tetragonal ZnMgTe2 in P-4m2; PBEsol on HSE06 bands + spin-orbit coupling; basal-plane μp at 300 K: 67.53 cm²/Vs; μh (∥ c, 300 K): 59.93 cm²/Vs; μh (strain-plane average, 300 K): 67.53 cm²/Vs; hole mobility perpendicular to the strained plane at 300 K: 59.93 cm²/Vs
iridium (Ir); DFT (PBE); density of states within about 0.2 eV of the Fermi energy: 0.926 states/eV per atom; Fermi velocity averaged over the Fermi surface: 7.826 10⁵ m/s; Voigt–Reuss–Hill shear modulus: 230.9 GPa; modulus of elasticity (Hill average): 571.2 GPa; elastic tensor component C11: 608.6 GPa; elastic tensor component C12: 237.8 GPa; vs experimental value: shear modulus = 214 GPa, Young's modulus = 528 GPa (fcc), C11 = 580 GPa (single crystal, 300 K), C12 = 242 GPa (single crystal, 300 K)
metallic silver (Ag), +1.5% (001) biaxial strain; DFT (PBE); volume per atom: 18.0 Å^3/atom; vs experimental value: unstrained Ag (Fm-3m): volume = 17.05 Å³/atom (293 K, diffraction)
Cd3Pb in Pm-3m; DFT (r2SCAN); volumetric mass density: 9.195 g/cc; mean distance to the closest neighbouring atom: 3.264 Å; a: 4.615 Å; avg. distance from Pb to its 12 NNs: 3.264 Å; avg. distance from Cd to its 12 NNs: 3.264 Å
Ru2RhAl3 in P-3m1; SCAN (remark: doubtful); density of states within about 0.4 eV of the Fermi energy: 0.463 states/eV per atom
trigonal NbHfCN in P3m1; PW91; density of states within about 0.2 eV of the Fermi energy: 0.170 states/eV per atom; Fermi velocity averaged over the Fermi surface: 4.775 10⁵ m/s
wurtzite CdSe in P63mc; DFT (PBEsol); elastic tensor component C33: 82.38 GPa; elastic tensor component C44: 12.69 GPa; νH: 0.370; longitudinal sound velocity vl (polycrystalline): 3.576 km s⁻¹; transverse acoustic velocity vT in polycrystalline form: 1.623 km s⁻¹; θD from elastic constants: 178.8 K; vs experimental value: C33 = 84.5 GPa (wurtzite), C44 = 13.15 GPa (wurtzite, single crystal, 298 K, adiabatic), Poisson's ratio = 0.37, longitudinal speed of sound = 3.63 km/s, transverse speed of sound = 1.622 km/s (polycrystal, 295 K, ultrasonic pulse-echo), Debye temperature = 181 K
cubic silver hexachloroplatinate(IV) (Ag2PtCl6) in Fm-3m; DFT (PBEsol) (remark: doubtful); relative permittivity εr (electronic contribution, averaged over directions): 5.085; n∞ (orientational average): 2.255
HfSiC2 in P-4m2, -2% uniaxial strain along [100]; DFT (PBEsol) (remark: without LO-TO splitting); highest-frequency Γ mode without LO–TO splitting: 758 cm⁻¹
monoclinic Al2GaPSb2 in Cm; PET-OMAD-S (machine-learned potential); formation energy from the elements: -0.22 eV per atom
rock-salt indium monophosphide in Fm-3m; PW91; density of states within about 0.2 eV of the Fermi energy: 0.526 states/eV per atom
rhombohedral copper aluminum selenide (CuAlSe2) in R-3m; DFT (r2SCAN); elastic tensor component C33: 253.9 GPa; elastic tensor component C44: 4.26 GPa; νH: 0.367
tetragonal AlCu2Ti in P4mm; EAM (force field) (remark: doubtful: it relaxed to a cell whose proportions differ from the given one's by over 8%); min. optical phonon freq. at Γ (imag. as negative): 151.5 cm⁻¹
tetragonal zirconium(II) fluoride (ZrF2) in I4/mmm; PW91; calculated band gap: 0.00 eV
cubic titanium orthosilicate (TiSiO4) in F-43m; PET-OMAD-S (machine-learned potential); Voigt–Reuss–Hill shear modulus: 24.21 GPa; modulus of elasticity (Hill average): 67.76 GPa; νH: 0.399; longitudinal sound velocity vl (polycrystalline): 8.759 km s⁻¹; transverse acoustic velocity vT in polycrystalline form: 3.584 km s⁻¹; θD from elastic constants: 441.0 K
trigonal B2AlP2Sb in P3m1; DFT (LDA); volume per atom: 16.3 Å^3/atom
AlB2-type zirconium boride; PET-OMAD-S (machine-learned potential); elastic tensor component C44: 222.7 GPa; frequency of the highest optical mode at Γ in the computed cell: 741.0 cm⁻¹; νH: 0.151; longitudinal sound velocity vl (polycrystalline): 8.885 km s⁻¹; transverse acoustic velocity vT in polycrystalline form: 5.698 km s⁻¹; θD from elastic constants: 862.6 K; vs experimental value: C44 = 248 GPa (hexagonal), Poisson's ratio = 0.15 (hexagonal), Debye temperature = 585 K
hexagonal CdSrSi in P-6m2; DFT (r2SCAN); density of states within about 0.2 eV of the Fermi energy: 0.353 states/eV per atom; Fermi velocity averaged over the Fermi surface: 4.341 10⁵ m/s; Voigt–Reuss–Hill shear modulus: 30.94 GPa; modulus of elasticity (Hill average): 76.17 GPa; elastic tensor component C11: 113.3 GPa; elastic tensor component C12: 36.63 GPa
cubic Rh3Hf in Pm-3m; SCAN; formation energy from the elements: -0.83 eV per atom
cubic Sc3BTl in Pm-3m; LAK; volume per atom: 21.2 Å^3/atom; vs experimental value: volume = 18.47 Å³/atom (diffraction)
zinc-blende ZnSe in F-43m, -2% biaxial strain in the (001) plane; GW (G0W0 from PBE); calculated smallest valence-to-conduction band gap at the same k-point: 2.401 eV; vs experimental value: unstrained ZnSe (F-43m): band gap = 2.7 eV (bulk)
tetragonal AlGa2P2Sb in I-4m2; DFT (r2SCAN); electron band mass: 0.14 m_0
smithsonite (zinc(II) carbonate) in R-3c; DFT (PBEsol); static relative permittivity: 10.0; vs experimental value: static permittivity = 9.58 (powder, coaxial line at 900 MHz)
trigonal Zn2CaSb2 in P-3m1, -0.5% (0001) biaxial strain; r2SCAN+D4; elastic strain energy: 0.470 meV per atom; average in-plane normal stress (+ tensile, − compressive): -0.613 GPa
C54 Al2Ru; DFT (PBEsol); formation energy from the elements: -0.69 eV per atom
tetragonal TiSi3C4 in P-4m2; DFT (r2SCAN); hole eff. mass (directional harmonic avg.): 0.641 m_0
trigonal GaInP2 in P3m1, uniaxially strained by +3.6% along [0001]; PET-OMAD-S (machine-learned potential); volume per atom: 23.2 Å^3/atom
CsCl-type TlY; DFT (LDA); elastic tensor component C44: 40.21 GPa; νH: 0.362
CaNi2As2 in I4/mmm, on the lattice of BaNi2As2; DFT (PBEsol); density of states within about 0.2 eV of the Fermi energy: 0.754 states/eV per atom
cubic antiperovskite Ca3NSb, under biaxial strain of -3% in the (111) plane, other dimensions fixed; DFT (PBE) (remark: doubtful: the gap is so narrow that the bands may be inverted); electron band mass: 0.11 m_0
hexagonal AuYGe in P6_3mc; DFT (PBEsol); volumetric mass density: 9.781 g/cc; mean distance to the closest neighbouring atom: 2.727 Å; a: 4.413 Å; unit-cell edge length c: 7.218 Å; mean distance d_avg of the 14 nearest atoms from the Y site: 3.199 Å; vs experimental value: a = 4.41, c = 7.309 Å (diffraction)
PtHg2 in P4/mmm; DFT (r2SCAN); density of states within about 0.2 eV of the Fermi energy: 0.294 states/eV per atom; Fermi velocity averaged over the Fermi surface: 10.54 10⁵ m/s